Computed values

compound; symmetry; theory; result; experimental value
Heusler PbPd2Y; -; r²SCAN; formation energy -0.74 eV/atom; -
tetragonal calcium diazenide (CaN2); I4/mmm, #139; r2SCANh; "maximum local magnetic moment 0.29 μ_B; magnetic polarization J 0.00 T"; -
orthorhombic iron(II) molybdate (FeMoO4); Cmmm, #65; r2SCAN+U; magnetization M 0.00 μ_B/atom; -
tetragonal sodium platinum hydride Na2PtH4; I4/mmm, #139; r²SCAN; volume 12.8 Å3/atom; volume = 13.49 Å³/atom (diffraction)